DFT results

ScHf3C4 in Cmmm by r²SCAN → calculated band gap 0.00 eV
AlAsSi8 in R3m, #160 by HSE → calculated band gap 1.10 eV
Be13S15Zn in P3m1, #156 by HSE → calculated band gap 1.42 eV
rhombohedral Ca3O5Si in R3m, #160 by HSE → calculated band gap 4.82 eV
B2F3H7P2 in P1, #1 by r2SCAN+rVV10 → calculated band gap 5.91 eV
Ca6K2O15Si4 in P2/c, #13 by HSE → calculated band gap 6.66 eV
cubic CdO2 in Pa-3 by HSE → calculated band gap 3.16 eV
K2SrBeI4Br2 in Cmc21 by HSE → calculated band gap 4.76 eV
AcNbO6Zr in P21/c, #14 by PBE0 → calculated band gap 6.26 eV
Ca2O7V2 in C2/m, #12 by HSE → calculated band gap 4.78 eV; vs experiment: Ca2O7V2 (P-1): band gap 2.67 eV (powder, UV-visible absorption edge)
B3F11N2O2 in C2, #5 by HSE → calculated band gap 4.54 eV
CaHN in R3m, #160 by HSE → calculated band gap 3.06 eV
Ca5Na2S8Si4 in P-3m1, #164 by HSE → calculated band gap 1.51 eV
BiKP2S6 in P21, #4 by G0W0 with spin-orbit coupling → calculated band gap 2.78 eV; vs experiment: band gap 2.3 eV (powder, 295 K, UV-vis diffuse reflectance)
PbTe3Th in Fddd, #70 by HSE → calculated band gap 2.39 eV
Cs5NiO4 in P21/c, #14 by r2SCAN+U → calculated band gap 1.76 eV